Computed values

[r²SCAN] Rb2SiS3 (C2/m): lattice thermal conductivity in its best direction at 300 K by the Boltzmann equation in r2SCAN = 0.75 W/(m K)
[r²SCAN] VTaC (P3m1), (01-12) face: surface energy = 2.92 J/m²
[r2SCAN+rVV10] Cd3Te2S (Imm2): formation energy = -0.59 eV per atom
[r²SCAN] Mn3B (Cmcm): formation energy = -0.22 eV per atom
[r2SCAN+rVV10] Th3PtTe2 (C2/m): shear modulus = 37 GPa, Young's modulus = 95 GPa
[r2SCAN+rVV10] Ba5Sb2O2 (P4/mmm): largest acousto-optic figure of merit for longitudinal sound = 33.16 10⁻¹⁵ s³/kg, largest Brillouin figure n⁷p²/ρv = 1082 10⁻⁹ m² s/kg, change of the mean refractive index with pressure = 16.58 10⁻³ per GPa, largest stress-optic coefficient = 25.93 per TPa
[HSE06] MgTa2O6 (P42/mnm): theoretical least direct gap = 4.50 eV, density = 7.82 g/cm³, energy above competing phases = -37 meV/atom [measured: optical gap = 4.28 eV (at an unstated temperature, from the absorption edge in transmission, on a single crystal)]
[Boltzmann equation in r2SCAN+U, with Sb's mass set to 209] MnNiSb2O6 (C2/c), temperature: 300, mass of: Sb, mass: 209.0 (remark: without scattering by spins): lattice thermal conductivity along b at 300 K by the Boltzmann equation in r2SCAN+U, with one element's mass changed = 3.83 W/(m K), lattice thermal conductivity along c at 300 K by the Boltzmann equation in r2SCAN+U, with one element's mass changed = 5.33 W/(m K)